Calculated properties

According to WC, Ta8Pt [I4/mmm] has an electronic DOS in a window of about ±0.2 eV centered on the Fermi energy of 0.768 states/eV per atom. According to MACE-MPA-0 (machine-learned potential), VHg [P21/m] has an atomic volume of 18.0 Å^3/atom. According to MACE-MPA-0 (machine-learned potential), RhCoInAl [F-43m] has a polycrystalline shear modulus in the Voigt-Reuss-Hill approximation of 61.50 GPa, a modulus of elasticity (Hill average) of 163.2 GPa, an elastic stiffness coefficient c11 of 209.6 GPa, an elastic stiffness coefficient c12 of 130.5 GPa, an elastic stiffness coefficient c44 of 82.70 GPa and a Poisson's ratio (Voigt–Reuss–Hill average) of 0.327. According to PBEsol+D3(BJ), Al4Se4BrClI2 [P1] (on the lattice of Al4Te4BrClI2) (remark: doubtful) has a harmonic mean of the directional hole effective masses of 1.088 m_e. At the r²SCAN level, Mo3Ru3Ga2 [R3m] (+3% biaxial strain in the (0001) plane, other dimensions held) shows a mean nearest-neighbor separation of 2.613 Å, a d_min(Mo–first shell) of 2.556 Å and a longest Mo–neighbour distance in the first coordination sphere of 2.749 Å. At the rSCAN level, L10 CoPt (+1.5% biaxial strain in the (001) plane) shows a magnetic moment per atom of 1.23 Bohr magnetons per atom. As measured, unstrained CoPt (P4/mmm) has a net moment of 1.2 μB/atom. According to HSE06+D3(BJ), C12H4Sb2Se2 [P-1] (remark: doubtful: it includes the strain energy of another functional's geometry) has a ΔE_f of 0.50 eV per atom. At the HLE16 level, LiCuZnHfS4 [P222] (+2% uniaxial strain along [010], other dimensions held) shows a harmonic mean of the directional hole effective masses of 2.287 m_e.